First-principles data

* 1T-hafnium disulphide, (0001)-plane biaxial strain: -3%: PBE0 calculated minimum direct band gap 3.251 eV
* ZnCdO2 in Pmc2_1, no. 26: B3LYP calculated minimum direct band gap 1.949 eV
* SiGe in R-3m, no. 166, +2% [11-20] uniaxial strain: GGA-PBEsol calculated minimum direct band gap 0.637 eV
* AlIn4P4As in Cm, no. 8: PBE0 calculated minimum direct band gap 1.998 eV
* AlGaSc2O6 in P-6m2, no. 187, -2.25% [1-100] uniaxial strain, lateral dimensions fixed: B3LYP calculated minimum direct band gap 5.657 eV
* MgSiN2 in P3m1: GW (G0W0 from LDA) calculated minimum direct band gap 2.881 eV; vs lab value: MgSiN2 (Pna21): smallest direct gap 6.35 eV (film, optical transmittance)
* CdGe2Br6 in P-3m1, no. 164: HSE06@PBE calculated minimum direct band gap 3.088 eV
* AlGaSe3 in R-3, no. 148: optB86b-vdW (remark: doubtful: the gap is so narrow that the bands may be crossed or inverted) calculated minimum direct band gap 0.278 eV
* gallium(II) selenide, two-dimensional crystal: LDA calculated minimum direct band gap 2.049 eV
* LiSb3O8 in P2_1/c, no. 14, at p = 6 GPa: r²SCANh calculated minimum direct band gap 2.891 eV
* indium monotelluride in P6_3/mmc, no. 194, (0001)-plane biaxial strain: -1.2%: HSE06@PBE calculated minimum direct band gap 1.088 eV; vs lab value: InTe (P63/mmc): band gap 2.1 eV (film, 1 layer, scanning tunnelling spectroscopy)
* hexagonal lanthana in P-3m1, no. 164, -0.75% [1-100] uniaxial strain: HSE06@PBE calculated minimum direct band gap 5.785 eV; vs lab value: La2O3 (C-form, Ia-3): optical gap 5.6 eV (film, onset of strong absorption, UV absorption edge)
* GaBP2 in P3m1, no. 156: LDA calculated minimum direct band gap 1.048 eV
* MgCdZnTe3 in P3m1: GGA-PBEsol calculated minimum direct band gap 0.811 eV
* In2SeS in Pmn21: GGA-PBE calculated minimum direct band gap 1.334 eV
* GeBi2Sb2S7 in P-3m1, no. 164: HSE06@PBE calculated minimum direct band gap 0.857 eV
* InAlSb2 in P-4m2, +1% biaxial strain in the (110) plane: GGA-PBEsol calculated minimum direct band gap 0.359 eV
* AlInSc2N4 in Cmmm, no. 65, -2% [100] uniaxial strain: GGA-PBEsol calculated minimum direct band gap 0.832 eV
* K2NiF4-type HfSr2O4, at p = 4 GPa: LDA calculated minimum direct band gap 3.648 eV
* ice VIII (water) in I4_1/amd, no. 141, (001) biaxial strain, ε∥ = +1%, ε⊥ = 0: HSE06@PBE calculated minimum direct band gap 7.478 eV; vs lab value: unstrained H2O (ice, P63/mmc): optical gap 7.4 eV (ultraviolet absorption edge)
* AlIn2P2Sb in I-4m2, no. 119, (001) biaxial strain, ε∥ = +1.5%, ε⊥ = 0: r²SCAN calculated minimum direct band gap 0.691 eV
* In3AlN4 in Pm: optB88-vdW calculated minimum direct band gap 0.406 eV
* magnesium metagermanate in I4/mcm, no. 140: HSE06@PBE calculated minimum direct band gap 3.744 eV; vs lab value: MgGeO3 (Pbca): optical gap 5.68 eV (polycrystal, 295 K, diffuse reflectance)
* W2S3Se in P3m1, no. 156: PBE0@PBE calculated minimum direct band gap 2.644 eV
* Sc2ZnO4 spinel, (001)-plane biaxial strain: -2%: B3LYP calculated minimum direct band gap 5.233 eV
* Al2SeS, two-dimensional crystal: PBE+D3(BJ) calculated minimum direct band gap 2.698 eV
* wurtzite ZnO in P63mc, +1.8% shear strain between [0001] and [11-20]: GW (G0W0 from PBE) calculated minimum direct band gap 1.611 eV; vs lab value: unstrained ZnO (P63mc): band gap 3.2 eV (300 K)
* InGaN2 in R-3m, no. 166, (0001)-plane biaxial strain: -3.6%: HSE06@PBE calculated minimum direct band gap 2.036 eV; vs lab value: In0.5Ga0.5N (alloy, wurtzite, P63mc): band gap 1.75 eV (film, 295 K, optical absorption)
* AlGaBP3 in C222_1, no. 20, sheared by +1.5% between the [010] and [001] axes: GGA-PBE calculated minimum direct band gap 1.380 eV
* AlInSc3N5 in R3m, no. 160, (0001)-plane biaxial strain: +3.6%: GGA-PBEsol calculated minimum direct band gap 1.869 eV
* ZnMnO3 in R32, no. 155, (0001)-plane biaxial strain: -1.5%: LDA calculated minimum direct band gap 1.027 eV
* hawleyite (cadmium sulphide): RPBE+D3 calculated minimum direct band gap 1.216 eV; vs lab value: band gap 2.31 eV (zincblende)